## shandite-type Ni3Sn2S2
GGA-PBEsol results
volume: 15.8 Å³/atom
experiment: volume = 16.19 Å³/atom (diffraction)

## gallium(III) phosphide
PBE+D3 results
theoretical band gap: 1.61 eV
experiment: band gap = 2.25 eV (zincblende, indirect)